Simulation summary

When ScAlO3 [C2/m] (-0.75% biaxial strain in the (001) plane) is calculated with PBE, the volume is 11 Å3/atom. Measurements on unstrained ScAlO3 (Pnma) find a volume of 9.30 Å³/atom (diffraction).